Computed values

DFT-r2SCAN predicts that Ti₂Re (#164) has a mean atomic volume of 15.6 A^3/atom.
r²SCAN+U predicts that NiMn₃Ge₄O₁₆ (#71) has an incompressibility of 251 GPa.
DFT-r2SCAN predicts that Ca₂HfRh₄Al (#139) has an E_f of -0.73 eV atom⁻¹.
DFT-HSE06 gives CaBi2MgCdI2Br10 (C2) a computed VBM–CBM gap of 3.48 eV.
r²SCANh gives Y₁₁MnGa₂₀O₄₈ (#5) an E_f of -2.77 eV atom⁻¹.
r²SCAN, initial state alone gives AgHgTeI (P212121) (element: Te) a mean initial-state E_B(Te 3d5/2) of 571.68 eV and a largest initial-state Te 3d5/2 core-level shift between any two sites of 0.00 eV.
DFT-HSE06 predicts that TlLaTe2 (R-3m) has a computed VBM–CBM gap of 1.35 eV.
DFT-r2SCAN predicts that Zr6Ni7Sn6 (C222) has a calculated density of 7.97 g/cm3, an E_hull (compound itself excluded from the hull) of 42 meV per atom, an atomization energy per atom of 5.21 eV atom⁻¹ and an electronic density of states at the Fermi level N(E_F) of 0.22 per eV per atom.
DFT-r2SCAN gives the (10-12) surface of Zr30In5BBi18 (P-31m) a specific surface energy of 1.18 J m-2.
r²SCAN+rVV10 predicts that HfZr₃TiTcSe₁₂ (#1) has an energy cost of exfoliation per unit area (ΔE_exf) of 19.5 meV/Å^2.
the study of adsorption in HSE06+D4 (starting from r²SCAN's structures) predicts that the (001) surface of BiCuO2 (P21/m) (slab: large) has a CO adsorption energy (HSE06+D4) of -0.23 eV.
DFT-r2SCAN gives the (001) surface of SiO2 (C2/m) an ionization potential (IP) of 8.44 eV. Experimentally, SiO2 (amorphous) has an ionisation energy of 9.4 eV.
G0W0 with spin-orbit coupling gives Li₃Zn₂Be₂Al₃S₁₀ (#4) a computed VBM–CBM gap of 5.38 eV.
r²SCAN+rVV10 gives TlPa₂O₆ (#164) a calculated density of 9.85 g/cm3, an E_hull (compound itself excluded from the hull) of 46 meV per atom and an atomization energy per atom of 6.85 eV atom⁻¹.
DFT-r2SCAN gives IrGe (#62) a mean atomic volume of 15.7 A^3/atom. As measured, IrGe (Pnma) has a volume of 15.37 Å³/atom (diffraction).
DFT-r2SCAN predicts that Ca₂Ge₃ (#11) has an incompressibility of 55 GPa.
DFT-r2SCAN gives YTa₃N₆ (#11) a total magnetic moment per atom of 0.00 μB/atom.
r²SCAN+rVV10 predicts that La₃MgO (#221) has a computed VBM–CBM gap of 0.00 eV.
DFT-PBEsol predicts that the (101) Li₂CuAl surface (#47) has a specific surface energy of 0.79 J m-2.
r²SCAN+rVV10 gives NaCa₃GaAs₂Te₂ (#14) a mean atomic volume of 27.0 A^3/atom.
DFT-r2SCAN gives Sr2CdWO6 (P21/c) a shear modulus of 55 GPa and an E-modulus of 146 GPa.
the study of a defect (r²SCAN+rVV10, against HSE06's band edges) predicts that a H interstitial defect (Hᵢ) in In₂Ga₇AlAs₁₀ (#1) has an E_f(defect) at E_F = (E_V + E_C)/2 for the most favorable chemical potentials of 1.96 eV.
r²SCAN+rVV10 gives the (010) surface of SrNb2Se4 (P21/m) a specific surface energy of 0.79 J m-2.
DFT-r2SCAN predicts that the (101) Ag₂ZnSiS₄ surface (#7) has a specific surface energy of 0.45 J m-2.